compound	space group	case	theory	remark	result	measured
Ga2AlPAs2	#156	-0.75% biaxial strain parallel to (11-20)	r2SCAN meta-GGA	-	electron effective mass m* 0.36 m_0	-
LiGaS2	R-3m	-	DFT (PBEsol)	-	atomic volume 16.1 Å3/atom	LiGaS2 (Pna21): volume = 19.90 Å³/atom (diffraction)
GeSb	#123	-	DFT (PBE)	-	theoretical electronic band gap 0.00 eV	-
ZrTiS2Se2	P3m1	-3% biaxial strain in the (0001) plane	PBE+D3(BJ)	without LO-TO splitting	highest optical phonon frequency at Γ 367 cm^-1	-
3R-MoSSe	R3m	-	HSE06@PBE	-	theoretical electronic band gap 1.12 eV	MoSSe (P3m1): optical gap = 1.68 eV (film, 1 layer, photoluminescence)
SbBN2	#35	lattice fixed to that of AlBN2	rev-vdW-DF2	-	electronic density of states near the Fermi level (within about 0.4 eV) 0.220 states/eV per atom	-
Pt5Ge2Si3	P4/mmm	-	r2SCAN meta-GGA	-	atomic volume 15.2 Å3/atom	-
SnSiO4	#5	-3% biaxial strain parallel to (001), zero out-of-plane strain	MACE-MPA-0 (machine-learned potential)	-	strain energy 5.833 meV per atom; average of the two in-plane principal stresses (tension taken as positive) -1.694 GPa	-